{"formula": "(110) IrRu surface", "sg": "P4/mmm", "case": "5.7 Å thick layer", "xc": "PBEsol", "surface formation energy [J/m2]": 3.55}
{"formula": "Hf2N2ClBr", "sg": "R3m", "case": "free-standing 2D crystal, 1L", "xc": "PBE+D3(BJ)", "formation energy per atom [eV atom⁻¹]": -1.90}
{"formula": "sodium antimonate", "sg": "Fd-3m", "case": "neutral V_Na defect, supercell size: 40 atoms", "xc": "PBE", "average outward displacement of the defect's nearest neighbors [Å]": 0.073, "largest displacement magnitude among host-lattice atoms [Å]": 0.132}
{"formula": "α-germanium selenide", "case": "free-standing 2D crystal, number of layers: 2", "xc": "HSE06", "calculated minimum direct band gap [eV]": 1.429, "measured": "GeSe (Pnma): smallest direct gap = 1.52 eV (nanostructure, 4 layers, diffuse reflectance)"}
{"formula": "Ge2SbAlTe5", "sg": "P3m1", "case": "neutral Te_Al defect, supercell size: 36 atoms", "xc": "vdW-DF-cx", "remark": "doubtful", "cell spin magnetic moment [Bohr magnetons]": 0.297, "maximum local spin moment [Bohr magnetons]": 0.052}
{"formula": "(111) Cu3Au-type MnPt3 surface", "case": "6.8 Å thick layer", "xc": "RPBE", "net spin moment [μB/atom]": 1.18}
{"formula": "Al2PAs", "sg": "R3m", "case": "(11-20) surface, 9.9 Å film", "xc": "LDA", "remark": "doubtful: it includes the strain energy of another functional's geometry", "surface formation energy [J/m2]": 0.97}
{"formula": "(100) Cu2LaGe2 surface", "sg": "I4/mmm", "case": "6.4 Å thick layer", "xc": "r²SCAN", "mean density of states in a window of roughly ±0.2 eV centred on EF [states/eV per atom]": 0.518}
{"formula": "(100) Al3PAs2 surface", "sg": "I-4m2", "case": "9.9 Å thick layer", "xc": "r²SCAN", "electron affinity χ [eV]": 4.58}
{"formula": "zinc-blende AlP", "sg": "F-43m", "case": "(110) surface, 15.5 Å film", "xc": "PBEsol", "calculated VBM–CBM gap [eV]": 1.11, "measured": "bulk AlP (F-43m): band gap = 2.52 eV"}
{"formula": "(11-20) SnPbSSe surface", "sg": "R3m", "case": "6.3 Å thick layer", "xc": "vdW-DF-cx", "calculated minimum direct band gap [eV]": 0.699}
{"formula": "SnGeO4", "sg": "P21/c", "xc": "GW (G0W0@PBE)", "calculated VBM–CBM gap [eV]": 1.95}